| Compound | Symmetry | System | Functional | Volume [A^3/atom] | measured |
|---|---|---|---|---|---|
| rhombohedral HoH₂Cl | R-3m, no. 166 | - | r2SCAN+rVV10 | 14.0 | - |
| orthorhombic Sc₇Si₂Te₂ | Imm2, no. 44 | - | r2SCAN meta-GGA | 22.2 | - |
| orthorhombic Ta₉Nb₁₈CoB₃₆ | Imm2, no. 44 | no spin | r2SCAN meta-GGA | 10.5 | - |
| tetragonal ZnIn₂Te₄ | I-4, no. 82 | - | r2SCAN meta-GGA | 34.4 | - |
| tetragonal Co₈Pt | I4/mmm, no. 139 | - | r2SCAN meta-GGA | 11.4 | - |
| monoclinic Dy₄Te₃S₄ | C2/m, no. 12 | - | r2SCAN+rVV10 | 27.2 | - |
| triclinic AgZn₂O(BO₃) | P1, no. 1 | - | r2SCAN+rVV10 | 13.7 | - |
| rhombohedral Hg₂In₂Te | R-3m, no. 166 | - | r2SCAN+rVV10 | 28.1 | - |
| triclinic Mg₈ZnN₆ | P-1, no. 2 | - | r2SCAN meta-GGA | 12.5 | - |
| α-GaGeTe | - | - | r2SCAN+rVV10 | 27.7 | - |
| rhombohedral AgSbSe₂ | R-3m, no. 166 | - | r2SCAN meta-GGA | 23.9 | - |
| orthorhombic ScAl₂ | Cmmm, no. 65 | - | r2SCAN meta-GGA | 18.0 | - |
| monoclinic Y₆As₅Se | C2/m, no. 12 | - | r2SCAN meta-GGA | 24.6 | - |
| monoclinic Ba₂ZnO₃ | C2/c, no. 15 | - | r2SCAN+rVV10 | 17.2 | volume = 17.36 Å³/atom (diffraction) |
| triclinic Ba₃SrSb₂O₉ | P-1, no. 2 | no spin | r2SCAN meta-GGA | 17.0 | Ba3SrSb2O9 (P-1): volume = 16.27 Å³/atom (298 K, diffraction) |
| tetragonal ordered BeHg₀.₁₂₅Cd₀.₈₇₅Ge₂P₄ | I-4, no. 82 | - | r2SCANh | 19.8 | - |